A sheet of Ga2SeS in Pmn21 (2 layers) was studied in sX-LDA, where its E_vac − E_CBM equals 4.03 eV.
Measurements on NaHS (rhombohedral, R-3m) find a density of 1.79 g/cm³. NaHS in Pmc21 was studied in DFT (PBEsol), where its density ρ equals 1.434 g/cm³, its average nearest-neighbor distance ⟨dNN⟩ equals 1.836 Å, its a-axis lattice constant equals 7.331 Å, its unit-cell edge length b equals 4.212 Å, its lattice parameter c equals 8.410 Å and its mean interatomic distance between sodium and its 8 nearest neighbouring atoms equals 2.984 Å.
Zn2CdSTe2 in P3m1 was studied in PBEsol+D3(BJ) (remark: doubtful: it includes the strain energy of another functional's geometry), where its heat of formation equals -0.32 eV atom⁻¹.
Within r2SCAN meta-GGA, neutral Va_Co (site 3 of 3) in intermetallic FeCo5Ni12 in Cmmm (36-atom cell, from the pure elements) is found to have a defect formation enthalpy ΔHf of 1.70 eV.
A (10-11) slab of intermetallic BaZn2Bi2 in P-3m1 (10.8 Å film) was studied in HSE06 hybrid DFT (remark: doubtful: it includes the strain energy of another functional's geometry), where its γ_surf equals 0.23 J/m^2.
A vanadium dopant on a tellurium site in gamma-tellurium dioxide (1 in 8) was studied in r2SCAN meta-GGA (remark: doubtful), where its largest atomic spin magnetic moment equals 0.750 Bohr magnetons.
The (110) surface of Ta4VMo in P4/mmm (9.0 Å film) was studied in r2SCAN meta-GGA (remark: doubtful), where its electronic density of states near the Fermi level (within about 0.2 eV) equals 1.019 states/eV per atom.
Hg2Zn5Te7 in I-4m2 was studied in optB88-vdW, where its theoretical maximum gap around the Fermi energy equals 0.498 eV and its theoretical energy of the lowest unoccupied state relative to the highest occupied state equals 0.498 eV.
Within EAM (force field), intermetallic TaPt in P4/mmm (remark: doubtful: it relaxed to a cell whose proportions differ from the given one's by over 8%) is found to have an elastic constant C11 of 350.8 GPa, an elastic constant C12 of 91.95 GPa, an elastic constant C13 of 151.4 GPa, an elastic constant C33 of 243.7 GPa and an elastic constant C44 of 40.60 GPa.
A (11-20) slab of MgY2CoO6 (magnesium yttrium cobalt oxide) in R-3 (8.1 Å film) was studied in r2SCAN meta-GGA, where its largest atomic spin magnetic moment equals 2.128 Bohr magnetons.
Within DFT (PBEsol), intermetallic Mn3Co4Ga in I4/mmm is found to have a bulk modulus B0 of 228 GPa.
Within HSE06 hybrid DFT, CeCs2IBr5 in Cm is found to have a heat of formation of -1.93 eV atom⁻¹.
Within r2SCAN+rVV10, neutral O_i in Ba3Rh2BiO9 (barium rhodium bismuth oxide) in P-3m1 (30-atom cell, from the pure elements) is found to have a defect formation enthalpy ΔHf of 1.06 eV.
Experiment gives Ag3O4 (P21/c) a volume of 12.84 Å³/atom (diffraction). Within r2SCAN meta-GGA, silver(II,III) oxide in P2_1/c is found to have a volume per atom of 13.1 Å³/atom.
Within r2SCAN meta-GGA, a (100) slab of intermetallic Rh8Pt in I4/mmm (8.1 Å film) is found to have a γ_surf of 2.60 J/m^2.
Within r2SCAN+SOC, Y2CuGa in Fm-3m is found to have an electronic density of states near the Fermi level (within about 0.2 eV) of 0.617 states/eV per atom and an average vF of 3.204 10⁵ m/s.
SrNiZnGe2 (strontium nickel zinc germanide) in F222 was studied in PBEsol+DMFT, where its largest local d moment surviving at long times in the paramagnet equals 0.070 Bohr magnetons, its highest instantaneous on-site magnetic moment of the d electrons equals 0.955 Bohr magnetons and its mass enhancement m*/m equals 1.191.
intermetallic CaAg2Sn2 in Fmmm was studied in r2SCAN meta-GGA, where its volume per atom equals 24.5 Å³/atom.
Se_P in CdGePAs in Cc (1 in 8) was studied in MACE-MPA-0+D3(BJ) (machine-learned potential), where its ΔE_sub equals -0.24 eV.
Within r2SCAN+D3(BJ)-ATM+SOC, a (100) slab of intermetallic Ti3Ta in Imm2 (7.0 Å film) is found to have an electronic density of states near the Fermi level (within about 0.2 eV) of 1.296 states/eV per atom.
The (11-20) surface of ThCu2P2 in P-3m1 (4.0 Å film) was studied in r2SCAN+SOC (remark: doubtful: it includes the strain energy of another functional's geometry), where its γ_surf equals 1.01 J/m^2.
Ge_As in Ga4InP3As2 in I-4m2 (1 in 6) was studied in SevenNet-l3i5 (machine-learned potential), where its ΔE_sub equals 0.76 eV.
In_Sn in intermetallic Mg9GaSn2 in P4/mmm (1 in 8) was studied in r2SCAN+D3(BJ)-ATM, where its electronic density of states near the Fermi level (within about 0.4 eV) equals 0.357 states/eV per atom.
Ca3BaSb2O in I4mm was studied in HSE06 hybrid DFT, where its heat of formation equals -1.75 eV atom⁻¹.
Within HSE12s+SOC, a (110) slab of intermetallic Sc2IrAg in Fm-3m (9.3 Å film) is found to have a theoretical electronic band gap of 0.00 eV.
Within DFT (PBEsol), Al substituting for In in Ti5In3 in P63/mcm (1 in 12) is found to have a ΔE_sub of -0.39 eV.
A (100) slab of intermetallic Mg2HfGa5 in I4/mmm (10.0 Å film) was studied in HISS (remark: doubtful: it includes the strain energy of another functional's geometry), where its γ_surf equals 0.99 J/m^2.
Within rev-vdW-DF2, Ag substituting for Pt in PtNi3CuAl3 in P4mm (1 in 4) (remark: doubtful: it includes the strain energy of another functional's geometry) is found to have a ΔE_sub of 1.23 eV.
Neutral C_i in intermetallic Au3In4Sn2 in I-4m2 (45-atom cell) was studied in rev-vdW-DF2, where its electronic density of states near the Fermi level (within about 0.4 eV) equals 0.358 states/eV per atom.
Within r2SCAN meta-GGA, the (110) surface of MnIrCoAl in F-43m (8.3 Å film) is found to have a γ_surf of 2.29 J/m^2.
Within HSE12s, TiAl5 in C2/m is found to have an electronic density of states near the Fermi level (within about 0.4 eV) of 0.479 states/eV per atom.
Within r2SCAN+rVV10, a neutral O vacancy (next to 2 Fe) in Ba3MgFe2O9 in P-3m1 (30-atom cell, from the pure elements) is found to have a defect formation enthalpy ΔHf of 1.04 eV.